Simulation summary

r2SCAN+D3(BJ) gives AlS in C2/m a unit-cell parameter a of 6.180 Å, a cell parameter along the b axis of 3.569 Å, a cell parameter along the c axis of 7.924 Å, a density ρ of 2.244 g/cc, an average nearest-neighbor distance of 2.309 Å and a mean interatomic distance between sulfur and its 3 nearest neighbouring atoms of 2.309 Å.
r2SCAN predicts that ScLaGeO$_{5}$ in No. 15 has a unit-cell parameter a of 6.872 Å, a cell parameter along the b axis of 9.302 Å, a cell parameter along the c axis of 7.276 Å, a density ρ of 5.170 g/cc, an average nearest-neighbor distance of 1.879 Å and a conventional-cell β of 111.6 degrees.
r2SCAN gives Rb2PdH6 in Fm-3m a unit-cell parameter a of 8.526 Å, a density ρ of 3.037 g/cc and an average nearest-neighbor distance of 1.946 Å.
As measured, S (S8 molecular solid, Fddd) has a density of 2.07 g/cm³ (298 K). HSE06+D3 gives S in No. 67 a unit-cell parameter a of 3.849 Å, a cell parameter along the b axis of 10.13 Å, a cell parameter along the c axis of 5.374 Å, a density ρ of 2.033 g/cc, an average nearest-neighbor distance of 1.860 Å and a distance from sulfur to the closest atom in its first coordination shell of 1.860 Å.
r2SCAN gives ordered Mg$_{0.75}$Zn$_{0.25}$O in No. 221 a unit-cell parameter a of 4.218 Å, a density ρ of 4.475 g/cc, an average nearest-neighbor distance of 2.109 Å, a distance from magnesium to the closest atom in its first coordination shell of 2.109 Å and a longest Mg–X distance (X = first-shell neighbor) of 2.109 Å.
HSE06 gives ordered In$_{0.25}$Al$_{0.75}$Sb in No. 156 (+2% biaxial strain in the (11-20) plane) a unit-cell parameter a of 4.468 Å, a cell parameter along the c axis of 14.85 Å, a density ρ of 4.489 g/cc, an average nearest-neighbor distance of 2.717 Å, a distance from indium to the closest atom in its first coordination shell of 2.786 Å and a longest In–X distance (X = first-shell neighbor) of 2.872 Å.
In experiments on GeAsSe (orthorhombic), the density is 5.03 g/cm³ (calculated from X-ray cell). r2SCAN+D3(BJ) predicts that GeAsSe in C2/m has a unit-cell parameter a of 11.51 Å, a cell parameter along the b axis of 3.838 Å, a cell parameter along the c axis of 6.771 Å, a density ρ of 5.041 g/cc, an average nearest-neighbor distance of 2.408 Å and a mean interatomic distance between arsenic and its 3 nearest neighbouring atoms of 2.475 Å.
r2SCAN gives Zn$_{3}$Cd$_{4}$S$_{5}$Te$_{2}$ in No. 160 (-1% biaxial strain in the (0001) plane) a unit-cell parameter a of 4.078 Å, a cell parameter along the c axis of 72.83 Å, a density ρ of 5.040 g/cc, an average nearest-neighbor distance of 2.478 Å, a distance from cadmium to the closest atom in its first coordination shell of 2.502 Å and a longest Cd–X distance (X = first-shell neighbor) of 2.797 Å.
In the lab, CdTe (F-43m) shows a = 6.482 Å (zincblende, 298 K) and a density of 5.87 g/cm³ (cubic, 300 K). r2SCAN gives cubic CdTe a unit-cell parameter a of 6.558 Å, a density ρ of 5.653 g/cc, an average nearest-neighbor distance of 2.840 Å, a distance from cadmium to the closest atom in its first coordination shell of 2.840 Å and a longest Cd–X distance (X = first-shell neighbor) of 2.840 Å.
HSE06 gives CsBaBi in P4/nmm a unit-cell parameter a of 6.076 Å, a cell parameter along the c axis of 9.084 Å, a density ρ of 4.746 g/cc, an average nearest-neighbor distance of 3.648 Å and a mean interatomic distance between barium and its 4 nearest neighbouring atoms of 3.547 Å.
As measured, unstrained GeS2 (II, I-42d) has a = 5.48, c = 9.14 Å. As measured, unstrained GeS2 (orthorhombic, Fdd2) has a density of 3.01 g/cm³ (298 K). HSE06 gives GeS2 in I-42d (-1.2% biaxial strain in the (110) plane) a unit-cell parameter a of 5.730 Å, a cell parameter along the c axis of 8.904 Å, a density ρ of 3.107 g/cc, an average nearest-neighbor distance of 2.222 Å, a distance from germanium to the closest atom in its first coordination shell of 2.222 Å and a longest Ge–X distance (X = first-shell neighbor) of 2.224 Å.
HSE06 predicts that PbBaC$_{4}$N$_{4}$S$_{4}$ in No. 5 has a unit-cell parameter a of 10.51 Å, a cell parameter along the b axis of 6.602 Å, a cell parameter along the c axis of 8.535 Å, a density ρ of 3.234 g/cc, an average nearest-neighbor distance of 1.528 Å and a conventional-cell β of 89.61 degrees.
r2SCAN gives CrSnO2 in P63/mmc (-0.75% biaxial strain in the (11-20) plane) a unit-cell parameter a of 3.046 Å, a cell parameter along the c axis of 12.99 Å, a density ρ of 6.408 g/cc, an average nearest-neighbor distance of 2.075 Å, a distance from chromium to the closest atom in its first coordination shell of 2.008 Å and a longest Cr–X distance (X = first-shell neighbor) of 2.018 Å.
Experiment gives InCuTe2 (chalcopyrite, I-42d) a density of 6 g/cm³. r2SCAN predicts that InCuTe$_{2}$ in No. 160 has a unit-cell parameter a of 4.394 Å, a cell parameter along the c axis of 21.73 Å, a density ρ of 5.943 g/cc and an average nearest-neighbor distance of 2.644 Å.
r2SCAN predicts that BeCdSSe in No. 31 has a unit-cell parameter a of 3.852 Å, a cell parameter along the b axis of 6.859 Å, a cell parameter along the c axis of 6.320 Å, a density ρ of 4.623 g/cc, an average nearest-neighbor distance of 2.239 Å and a mean interatomic distance between beryllium and its 4 nearest neighbouring atoms of 2.249 Å.
r2SCAN gives Ga$_{6}$P$_{3}$As$_{2}$Sb in No. 156 a unit-cell parameter a of 3.971 Å, a cell parameter along the c axis of 19.70 Å, a density ρ of 4.833 g/cc and an average nearest-neighbor distance of 2.409 Å.
r2SCAN gives In$_{3}$AuBa in No. 107 (-1% biaxial strain in the (110) plane) a unit-cell parameter a of 4.813 Å, a cell parameter along the c axis of 11.93 Å, a density ρ of 8.163 g/cc, an average nearest-neighbor distance of 2.937 Å, a distance from barium to the closest atom in its first coordination shell of 3.605 Å and a longest Ba–X distance (X = first-shell neighbor) of 3.895 Å.
r2SCAN predicts that GaAl2B2Sb5 in R3m (-0.5% uniaxial strain along [0001]) has a unit-cell parameter a of 4.106 Å, a cell parameter along the c axis of 50.62 Å, a density ρ of 5.083 g/cc, an average nearest-neighbor distance of 2.446 Å, a distance from gallium to the closest atom in its first coordination shell of 2.569 Å and a longest Ga–X distance (X = first-shell neighbor) of 2.614 Å.
r2SCAN predicts that AlB$_{2}$N$_{3}$ in No. 44 (+2% biaxial strain in the (010) plane) has a unit-cell parameter a of 2.779 Å, a cell parameter along the b axis of 8.114 Å, a cell parameter along the c axis of 3.993 Å, a density ρ of 3.343 g/cc, an average nearest-neighbor distance of 1.619 Å and a distance from nitrogen to the closest atom in its first coordination shell of 1.567 Å.
r2SCAN gives AlRh$_{2}$W in No. 123 a unit-cell parameter a of 2.822 Å, a cell parameter along the c axis of 6.976 Å, a density ρ of 12.45 g/cc and an average nearest-neighbor distance of 2.607 Å.
r2SCAN gives Ti4WZn3 in P4/mmm a unit-cell parameter a of 3.181 Å, a cell parameter along the c axis of 12.29 Å, a density ρ of 7.633 g/cc and an average nearest-neighbor distance of 2.713 Å.
r2SCAN predicts that RuBa$_{2}$LiO$_{6}$ in No. 225 has a unit-cell parameter a of 8.054 Å, a density ρ of 6.085 g/cc and an average nearest-neighbor distance of 2.104 Å.
HSE06 gives Li$_{3}$PSSe$_{3}$ in No. 8 a unit-cell parameter a of 8.214 Å, a cell parameter along the b axis of 8.245 Å, a cell parameter along the c axis of 6.595 Å, a density ρ of 3.014 g/cc, an average nearest-neighbor distance of 2.261 Å and a conventional-cell β of 127.7 degrees.
Experimentally, CuNaC2 (P4/mmm) has a = 3.766 Å (X-ray powder diffraction). r2SCAN gives CuNaC$_{2}$ in No. 123 a unit-cell parameter a of 3.725 Å, a cell parameter along the c axis of 4.913 Å, a density ρ of 2.692 g/cc, an average nearest-neighbor distance of 1.757 Å, a distance from carbon to the closest atom in its first coordination shell of 1.244 Å and a longest C–X distance (X = first-shell neighbor) of 1.244 Å.
HSE06 predicts that HgSnCs$_{2}$Br$_{6}$ in No. 148 (+1.2% biaxial strain in the (0001) plane) has a unit-cell parameter a of 8.213 Å, a cell parameter along the c axis of 19.43 Å, a density ρ of 4.673 g/cc, an average nearest-neighbor distance of 3.044 Å, a distance from cesium to the closest atom in its first coordination shell of 3.831 Å and a longest Cs–X distance (X = first-shell neighbor) of 4.383 Å.
HSE06 predicts that ordered Al$_{0.5}$In$_{0.5}$P$_{0.25}$As$_{0.25}$Sb$_{0.5}$ in No. 8 (-1.5% uniaxial strain along [100]) has a unit-cell parameter a of 14.06 Å, a cell parameter along the b axis of 4.286 Å, a cell parameter along the c axis of 7.462 Å, a density ρ of 4.741 g/cc, an average nearest-neighbor distance of 2.534 Å and a distance from indium to the closest atom in its first coordination shell of 2.544 Å.
HSE06 gives ordered PbSe$_{0.8}$Te$_{0.2}$ in No. 166 (+1% biaxial strain in the (0001) plane) a unit-cell parameter a of 4.455 Å, a cell parameter along the c axis of 53.50 Å, a density ρ of 8.013 g/cc, an average nearest-neighbor distance of 3.116 Å, a distance from lead to the closest atom in its first coordination shell of 3.099 Å and a longest Pb–X distance (X = first-shell neighbor) of 3.235 Å.
r2SCAN gives ordered NaBa$_{0.5}$Sr$_{0.5}$Sb in No. 115 a unit-cell parameter a of 5.502 Å, a cell parameter along the c axis of 7.780 Å, a density ρ of 3.628 g/cc and an average nearest-neighbor distance of 3.354 Å.
r2SCAN predicts that Ag$_{4}$S$_{3}$O$_{3}$ in No. 1 (+1% biaxial strain in the (100) plane) has a unit-cell parameter a of 4.117 Å, a cell parameter along the b axis of 6.001 Å, a cell parameter along the c axis of 7.399 Å, a density ρ of 5.691 g/cc, an average nearest-neighbor distance of 2.117 Å and a distance from silver to the closest atom in its first coordination shell of 1.993 Å.
r2SCAN gives In$_{2}$ScN$_{3}$ in No. 164 (-1.5% biaxial strain in the (0001) plane) a unit-cell parameter a of 3.226 Å, a cell parameter along the c axis of 7.987 Å, a density ρ of 7.304 g/cc, an average nearest-neighbor distance of 2.278 Å, a distance from nitrogen to the closest atom in its first coordination shell of 2.247 Å and a longest N–X distance (X = first-shell neighbor) of 2.313 Å.
HSE06 gives In$_{2}$ZnS$_{2}$Se$_{2}$ in No. 1 (at 2 GPa) a unit-cell parameter a of 5.527 Å, a cell parameter along the b axis of 5.575 Å, a cell parameter along the c axis of 6.835 Å, a density ρ of 4.945 g/cc, an average nearest-neighbor distance of 2.411 Å and a distance from selenium to the closest atom in its first coordination shell of 2.458 Å.
HSE06+D3 gives TlCl2Br in Cm (at 4.5 GPa) a unit-cell parameter a of 6.369 Å, a cell parameter along the b axis of 11.08 Å, a cell parameter along the c axis of 6.052 Å, a density ρ of 5.886 g/cc, an average nearest-neighbor distance of 2.586 Å and a distance from thallium to the closest atom in its first coordination shell of 2.549 Å.